Simulation summary

Calculations on tetragonal RuIn₃ [P4₂/mnm, No. 136] (uniaxial strain ∥ [100]: -1.6%) with MACE-MPA-0 (machine-learned potential) yield an energy relative to the unstrained cell of 2.128 meV/atom and a uniaxial stress, positive in tension of -1.850 GPa.
Calculations on cubic SrPbGe₂O₆ [Fm-3m, No. 225] (uniaxial strain ∥ [111]: +1.5%) with vdW-DF3-opt2 yield a volume of 11.5 Å³ per atom.
Calculations on cubic Ne [Fm-3m, No. 225] (at 4 GPa) with r2SCAN+D3(BJ) (remark: doubtful) yield a hole mass (harmonic mean over directions) of 3.505 m_e.
With HSE06+D3, we obtain for C5FeO5 [C2/c] (+1% biaxial strain in the (001) plane) a computed band gap of 4.90 eV.
With r²SCAN, we obtain for ZrAgAl [P-62m] a volume of 18.7 Å³ per atom.
With optPBE-vdW, we obtain for tetragonal HfTiPt₉In [I4/mmm, No. 139] a volume of 16.3 Å³ per atom.
With GGA-PBEsol, we obtain for orthorhombic PdAu₅Cu₄ [Cmmm, No. 65] a density of states within about 0.2 eV of the Fermi level of 0.280 states/eV per atom, a shear modulus (Hill average) of 45.30 GPa, a Young's modulus (Hill average) of 125.1 GPa, a Poisson's ratio (Hill average) of 0.381, a longitudinal speed of sound in a polycrystal of 3.914 km/s and a transverse speed of sound in a polycrystal of 1.716 km/s.
Calculations on orthorhombic ordered Hf₀.₅Ti₀.₅O₂ [Cmmm, No. 65] with HSE yield a computed band gap of 3.77 eV. In experiments on Hf0.5Ti0.5O2 (orthorhombic, Pbcn), the optical gap is 3.42 eV (film, annealed, indirect allowed transition, XPS Hf:Ti 0.38:0.62, optical absorption).
Calculations on B2 CoGa with GGA-PBEsol yield a volume of 11.4 Å³ per atom. In experiments on it, the volume is 11.98 Å³/atom (diffraction).
Calculations on FeCuSe3 [R-3] with TASK yield a density of states within about 0.2 eV of the Fermi level of 0.617 states/eV per atom and a largest spin moment on one atom of 2.696 μB.
Calculations on Ta4VW [C2/m] (+0.75% shear strain between [010] and [001]) with PET-OMAD-S (machine-learned potential) yield an energy relative to the unstrained cell of 0.097 meV/atom and a shear stress of 0.232 GPa.
Calculations on monoclinic Ba₂Cd₄Si₃GeO₁₄ [Pm, No. 6] with GGA-PBEsol (remark: doubtful) yield a hole mass (harmonic mean over directions) of 3.353 m_e.
With PET-MAD-S 1.6 (machine-learned potential), we obtain for tetragonal Ti₇Sb [I4/mmm, No. 139] a lowest optical phonon at the zone centre (negative if imaginary) of 116.7 cm⁻¹.
Calculations on trigonal SrLaZn₂Si₂ [P-3m1, No. 164] (+0.75% biaxial strain parallel to (0001)) with HSE yield a computed band gap of 0.00 eV.
With r²SCAN, we obtain for beta-PbO2 [P42/mnm] a formation energy of -1.00 eV per atom. When PbO2 (P42/mnm) is measured, the formation enthalpy is -277.4 kJ/mol (plattnerite, 298.15 K).
With PBEsol+DMFT, we obtain for MnFe3 [Fm-3m] a largest lasting moment of a d shell in the paramagnet of 1.895 μB and a largest instantaneous moment of a d shell of 2.662 μB.
Calculations on monoclinic C₆H₄N₂O₄ [P2₁/c, No. 14] with r2SCAN+D3(BJ) yield an electron effective mass of 2.83 electron masses.
Calculations on monoclinic La₂CoSiGe [Cm, No. 8] (uniaxial strain ∥ [100]: -2.4%) with GGA-PBEsol yield a volume of 21.6 Å³ per atom.
Calculations on Na2MnF6 [C2/m] (on the lattice of Ag2MnF6) with r²SCAN yield a largest spin moment on one atom of 2.532 μB.
Calculations on tetragonal Pd₃Zn₂In [P4/mmm, No. 123] with LDA+SOC yield a density of states within about 0.2 eV of the Fermi level of 0.392 states/eV per atom.
With r²SCAN, we obtain for rhombohedral Mn₂Ti₃GaS₈ [R-3m, No. 166] (same cell size and shape as Mn₂Cr₃GaS₈) (remark: doubtful) a bulk modulus of 93 GPa.
With r²SCAN, we obtain for tetragonal Mn₄BC [P4/mbm, No. 127] a volume of 8.4 Å³ per atom.
With HSE, we obtain for monoclinic BaTeP₂O₈ [C2/m, No. 12] a formation energy of -2.26 eV per atom.
Calculations on monoclinic Cu₂ZnSiSSe₃ [Cm, No. 8] (Cm ordered phase, 50% dissimilar pairs) with GGA-PBEsol yield a volume of 20.0 Å³ per atom.